Computed values

| Formula | Space group | System | Method | Remark | net magnetic moment μ [μ_B/atom] | measured |
|---|---|---|---|---|---|---|
| RuRhCo<sub>2</sub> | P3m1 | +0.75% biaxial strain in the (0001) plane | rSCAN | - | 0.90 | - |
| Cr<sub>2</sub>SbTe | P-6m2 | +2.4% biaxial strain in the (0001) plane | HSE06 | - | 1.75 | - |
| Zr<sub>2</sub>Mo<sub>5</sub>CrN<sub>8</sub> | P2/m | +3.6% biaxial strain in the (001) plane, other dimensions held | PBEsol | doubtful | 0.07 | - |
| CoMo | Pm-3m | - | r2SCAN+rVV10 | not the ground state | 1.27 | - |
| Mn<sub>2</sub>OsC<sub>2</sub> | P4/mbm | - | PBE | - | 0.00 | - |
| PtNi3 | Cmmm | +1.5% shear strain between [010] and [100] | PBEsol | - | 0.54 | unstrained Ni0.75Pt0.25 (alloy): saturation moment per atom 0.44 μB |
| KCrS<sub>2</sub> (potassium chromium disulfide) | R-3m | - | PBEsol | - | 0.75 | - |
| VPtSSe<sub>3</sub> | P3m1 | - | LDA | - | 0.18 | - |
| CoCu | P6<sub>3</sub>/mmc | - | PBEsol | - | 0.75 | - |
| Sr2MgOsO6 | Fm-3m | +6.75% shear strain between [110] and [001] | PBE | - | 0.19 | - |
| alpha′-NaV<sub>2</sub>O<sub>5</sub> | - | at 3 GPa | PBEsol | - | 0.12 | - |
| Ti2Mn2CdGe7 | I-4m2 | - | PBE | - | 0.00 | - |
| tetragonal perovskite potassium chromium trifluoride | - | - | vdW-DF-C09 | - | 0.80 | - |
| Li2MnF6 | P42/mnm | -2.4% biaxial strain in the (001) plane | PBE+U | - | 0.33 | - |
| KCoO<sub>4</sub> | I4<sub>1</sub>/a | - | PBE | - | 0.33 | - |
| cubic nickel chromite | - | - | PBEsol | - | 0.57 | saturation moment per atom 0.043 μB (spinel) |
| VMoS<sub>2</sub>Se<sub>2</sub> | P3m1 | +1.5% biaxial strain in the (0001) plane | LDA | - | 0.11 | - |
| FeSe | Cmme | - | r²SCAN | - | 0.00 | - |
| Na3CrP2O8 | C2/c | - | PBE+U | - | 0.21 | saturation moment per atom 0.2071 μB (powder, in a saturating field, 1.6 K, pulsed-field magnetisation scaled to SQUID data) |
| Tl<sub>6</sub>MnGe<sub>2</sub>F<sub>18</sub> | P-3m1 | - | PBE+U | - | 0.11 | - |
| La<sub>2</sub>Ni<sub>17</sub>B<sub>3</sub> | R-3m | - | PBE | - | 0.00 | - |
| MnS (manganese sulfide) | P6<sub>3</sub>/mmc | at 2 GPa | LDA | - | 0.98 | - |
| LiMg14Ti | Amm2 | - | PBEsol | - | 0.04 | - |
| Sc<sub>2</sub>CrFeO<sub>6</sub> | R3 | - | RPBE | - | 0.20 | - |